DFT results

According to HSEsol, cadmium silicon phosphide (Pna2_1) has a volume per atom of 20.8 Å^3/atom.

According to r2SCAN+U, vanadium oxyphosphate (C2) has a volume per atom of 11.3 Å^3/atom. When VO(PO4) (Pnma) is measured, the volume is 11.87 Å³/atom (diffraction).